First-principles data

baddeleyite titanium dioxide was studied in HSE06, where its mean atomic volume equals 10 A^3/atom. When it is measured, the volume is 8.68 Å³/atom (diffraction).

NaCuAl4As2 (space group R-3m) was studied in r²SCAN, where its mean atomic volume equals 19 A^3/atom.